Crystal	Space group	System	Theory	Result	measured
diamond (C)	-	(111) surface plane, d<sub>slab</sub> = 10.3 Å, hydrogen termination	DFT (PBE)	ionization energy 3.58 eV	-
rhombohedral Sb<sub>2</sub>SeTe<sub>2</sub>	R3m	-	PET-OMat-S+D3(BJ) (machine-learned potential)	volume 29.8 Å³/atom	Sb2SeTe2 (R-3m): volume 30.32 Å³/atom (302 K, diffraction)
trigonal MoSTe	P3m1	neutral sulfur-site vacancy (V<sub>S</sub>) (site 3 of 4), supercell size: 36 atoms, reference: pure elements	rVV10	defect formation energy 3.16 eV	-
HfNbO4	P-4m2	Bi substituting for Nb, 1 in 4	DFT (PBEsol)	lattice constant a 3.597 Å; lattice constant c 5.157 Å; mean distance from the doped site to its 8 nearest neighbours 2.411 Å; change in volume per atom 5.567 %	-